Q: What does SevenNet-l3i5 (machine-learned potential) give for NbMoRu3Co3 (space group Pm) (remark: without LO-TO splitting)?
A: The maximum zone-center phonon frequency (no LO-TO splitting) is 243 1/cm.

Q: What does r2SCAN+D3(BJ) give for chalcopyrite copper gallium selenide (remark: without LO-TO splitting)?
A: The maximum zone-center phonon frequency (no LO-TO splitting) is 251 1/cm.
Measurements on it find a highest zone-centre phonon of 257 cm⁻¹ (polarised infrared reflectivity).

Q: What does LDA give for ZrNbO4 (space group P21) (remark: without LO-TO splitting)?
A: The maximum zone-center phonon frequency (no LO-TO splitting) is 727 1/cm.

Task: estimate the LDA result for Cd2Ge (space group Fm-3m) (remark: without LO-TO splitting).
Answer: maximum zone-center phonon frequency (no LO-TO splitting) 135 1/cm

Task: estimate the PBEsol result for cubic zinc metatitanate (space group #221) (at 8 GPa) (remark: without LO-TO splitting).
Answer: maximum zone-center phonon frequency (no LO-TO splitting) 697 1/cm

Q: What does rev-vdW-DF2 give for L12 Pd3Sn (remark: without LO-TO splitting)?
A: The maximum zone-center phonon frequency (no LO-TO splitting) is 199 1/cm.

Q: What does PBEsol give for trigonal Ga1 N3 Sc2 (space group #164) (-2.4% uniaxial strain along [11-20]) (remark: without LO-TO splitting)?
A: The maximum zone-center phonon frequency (no LO-TO splitting) is 661 1/cm.

Q: What does PBE+D3(BJ) give for rhombohedral Al1 B1 N1 P1 (space group #160) (remark: without LO-TO splitting)?
A: The maximum zone-center phonon frequency (no LO-TO splitting) is 853 1/cm.

Q: What does PET-OMAD-S (machine-learned potential) give for NiH (space group P42/mmc) (remark: without LO-TO splitting)?
A: The maximum zone-center phonon frequency (no LO-TO splitting) is 1544 1/cm.

Task: estimate the r2SCAN+rVV10 result for rhombohedral C1 Pt1 Si1 Sn1 (space group #160) (at 4 GPa) (remark: without LO-TO splitting).
Answer: maximum zone-center phonon frequency (no LO-TO splitting) 791 1/cm

Q: What does PBE give for cubic ordered W0.5Mo0.5O3 (space group #225) (remark: without LO-TO splitting)?
A: The maximum zone-center phonon frequency (no LO-TO splitting) is 1010 1/cm.

Task: estimate the PBEsol result for GeC (space group P63mc) (on the lattice of SiC) (remark: doubtful; without LO-TO splitting).
Answer: maximum zone-center phonon frequency (no LO-TO splitting) 901 1/cm

Task: estimate the rigid-ion Morse (force field) result for rhombohedral Ge1 Mg2 O6 Sn1 (space group #146) (at 4 GPa) (remark: without LO-TO splitting).
Answer: maximum zone-center phonon frequency (no LO-TO splitting) 825 1/cm

Q: What does PBE give for tetragonal Cu1 O2 Zn1 (space group #123) (remark: without LO-TO splitting)?
A: The maximum zone-center phonon frequency (no LO-TO splitting) is 433 1/cm.

Task: estimate the PBEsol result for orthorhombic O6 Pb1 Sr1 Zr2 (space group #65) (remark: without LO-TO splitting).
Answer: maximum zone-center phonon frequency (no LO-TO splitting) 757 1/cm

Task: estimate the SevenNet-0 (machine-learned potential) result for rhombohedral Er1 O2 S2 Ta1 (space group #166) (remark: without LO-TO splitting).
Answer: maximum zone-center phonon frequency (no LO-TO splitting) 612 1/cm

Q: What does PBEsol give for cubic Nb1 O3 Pb1 (space group #221) (remark: without LO-TO splitting)?
A: The maximum zone-center phonon frequency (no LO-TO splitting) is 552 1/cm.

Q: What does AM05 give for YAu2Cd (space group Fm-3m) (on the lattice of YAu2In) (remark: without LO-TO splitting)?
A: The maximum zone-center phonon frequency (no LO-TO splitting) is 161 1/cm.

Task: estimate the AM05 result for rhombohedral zinc tin nitride (space group #160) (remark: without LO-TO splitting).
Answer: maximum zone-center phonon frequency (no LO-TO splitting) 621 1/cm

Q: What does Tersoff (force field) give for cubic C3 Si5 (space group #215) (+1.5% biaxial strain in the (001) plane) (remark: without LO-TO splitting)?
A: The maximum zone-center phonon frequency (no LO-TO splitting) is 1439 1/cm.

Q: What does PET-OMat-S (machine-learned potential) give for CsBaI3 (space group Pm-3m) (remark: without LO-TO splitting)?
A: The maximum zone-center phonon frequency (no LO-TO splitting) is 112 1/cm.

Q: What does MACE-MPA-0 (machine-learned potential) give for Mg3CdZn2O6 (space group Cm) (remark: without LO-TO splitting)?
A: The maximum zone-center phonon frequency (no LO-TO splitting) is 584 1/cm.

Task: estimate the r2SCAN result for WC-type vanadium monocarbide (-2% biaxial strain in the (0001) plane) (remark: without LO-TO splitting).
Answer: maximum zone-center phonon frequency (no LO-TO splitting) 518 1/cm

Task: estimate the PBE+D3(BJ) result for hexagonal ordered W0.5Mo0.5S2 (space group #187) (+2% biaxial strain in the (0001) plane, other dimensions held) (remark: without LO-TO splitting).
Answer: maximum zone-center phonon frequency (no LO-TO splitting) 458 1/cm

Q: What does PET-OMat-S (machine-learned potential) give for orthorhombic Cd1 Hg3 Mg1 S5 (space group #44) (remark: without LO-TO splitting)?
A: The maximum zone-center phonon frequency (no LO-TO splitting) is 329 1/cm.

Q: What does MACE-MPA-0 (machine-learned potential) give for tetragonal Bi1 Cl4 La3 O4 (space group #107) (remark: without LO-TO splitting)?
A: The maximum zone-center phonon frequency (no LO-TO splitting) is 496 1/cm.

Task: estimate the LDA result for gamma-VH2 (space group Fm-3m) (remark: without LO-TO splitting).
Answer: maximum zone-center phonon frequency (no LO-TO splitting) 1401 1/cm

Q: What does MS2 give for AlB2-type MgB2 (space group P6/mmm) (remark: without LO-TO splitting)?
A: The maximum zone-center phonon frequency (no LO-TO splitting) is 727 1/cm.

Task: estimate the SevenNet-0 (machine-learned potential) result for tetragonal O9 Sr3 Ti2 Zr1 (space group #123) (remark: without LO-TO splitting).
Answer: maximum zone-center phonon frequency (no LO-TO splitting) 753 1/cm

Task: estimate the PBE result for GaIn3N4 (space group P-43m) (remark: without LO-TO splitting).
Answer: maximum zone-center phonon frequency (no LO-TO splitting) 563 1/cm

Q: What does EAM (force field) give for TiMo (space group Cmmm) (+2.25% shear strain between [100] and [010]) (remark: doubtful: it relaxed to a cell whose proportions differ from the given one's by over 8%; without LO-TO splitting)?
A: The maximum zone-center phonon frequency (no LO-TO splitting) is 294 1/cm.

Q: What does PBEsol give for hexagonal Ga1 In1 Lu2 O6 (space group #187) (remark: without LO-TO splitting)?
A: The maximum zone-center phonon frequency (no LO-TO splitting) is 686 1/cm.